Simulation summary

Hg1 S3 Se2 Zn4 [Imm2] was studied in AM05, where its calculated smallest direct gap equals 0.829 eV.

Within DFT-PBEsol, CuAu-I-type PtMn (+3% biaxial strain in the (100) plane, other dimensions held) is found to have a net spin moment of 0.00 Bohr magnetons per atom.

Within DFT-PBEsol, Cr2AuSe4 [Fd-3m] (spins tetrahedral) is found to have an average distance from each atom to its closest neighbor of 2.492 Å.

Within SevenNet-l3i5+D3(BJ) (machine-learned potential), Ag2 Bi2 O2 S1 Se1 [P4mm] (remark: without LO-TO splitting) is found to have a highest Γ-point phonon frequency of 441 1/cm.

Within DFT-HSE06, Cu1 Y1 [Cmcm] is found to have a bulk modulus B of 65 GPa. In experiments on Cu1 Y1 (Pm-3m), the bulk modulus is 70.1 GPa (single crystal, from measured single-crystal elastic constants).

An atomically thin sheet of Ga1 In1 S1 Se1 was studied in DFT (LDA), where its CBM effective mass equals 0.30 mₑ.

Ag2 Ba1 Cu2 Eu1 Ge4 [C222] (+1% uniaxial strain along [001]) was studied in DFT-r2SCAN, where its volume per atom equals 20.5 Å³/atom.

As2 Ca2 Cs1 Rb1 [P4mm] was studied in DFT-HSE06, where its E_form equals -0.95 eV/atom.

Within DFT-PBEsol, Mg2 O3 Zn1 [I4/mmm] (-1% biaxial strain in the (100) plane) (remark: doubtful) is found to have a hole effective mass (harmonic mean over directions) of 0.841 mₑ.

Within r²SCAN+SOC, Hf3Pd4Si4 [Immm] (on the lattice of Nb3Pd4Si4) (remark: doubtful: the average over energy may be far from the value at the Fermi level itself, and can even change the other way) is found to have a mean density of states in a window of roughly ±0.4 eV centred on E_F of 0.299 states/eV per atom.

Within DFT-PBEsol, Ba1 Cu1 Lu1 S2 Se1 [Cmcm] is found to have a hole effective mass (harmonic mean over directions) of 0.511 mₑ.

Within PET-OMat-S (machine-learned potential), Mn8 Sn1 [I4/mmm] (-1% uniaxial strain along [001]) is found to have an E_strain of 0.437 meV atom⁻¹ and a tension-positive uniaxial stress of -1.243 GPa.

Within vdW-DF, Cd1 Se4 Zn3 [Cm] (remark: doubtful: it includes the strain energy of another functional's geometry) is found to have an E_form of -0.71 eV/atom.

Within DFT-PBEsol, Ba1 O3 Zr1 [I4/mcm] (+2.25% shear strain between [110] and [001]) is found to have an E_strain of 1.871 meV atom⁻¹ and a stress in shear of 1.912 GPa.

Al3 N4 Y1 [R3m] was studied in TASK, where its calculated band gap equals 3.95 eV.

Within DFT-PBEsol, LuAgCuAl [F-43m] is found to have a mean density of states in a window of roughly ±0.2 eV centred on E_F of 0.366 states/eV per atom, a mean Fermi velocity ⟨v_F⟩ of 6.715 10⁵ m/s, a polycrystalline shear modulus in the Voigt-Reuss-Hill approximation of 26.38 GPa, an E_VRH of 73.04 GPa, a single-crystal elastic constant C11 of 131.7 GPa and a single-crystal elastic constant C12 of 92.36 GPa.